DFT results

We ran PET-OMat-S (machine-learned potential) on monoclinic Si8C5Ge3 (Cm, no. 8) (ε_[001] = +1.2%, uniaxial) and found that its volume is 14 Å³ per atom. We ran PET-OMat-S (machine-learned potential) on cubic CuO2 (copper peroxide) (Fd-3m, no. 227) and found that its volume is 12 Å³ per atom. When CuO2 (Fmmm) is measured, the volume is 18.93 Å³/atom (diffraction). When orthorhombic Pt8Ge3Si (Pmm2, no. 25) is calculated with DFT-r2SCAN, the volume is 16 Å³ per atom. We ran DFT-PBE on Cu2GaAlTe4 (I-4) (-0.5% biaxial strain in the (001) plane) and found that its volume is 29 Å³ per atom.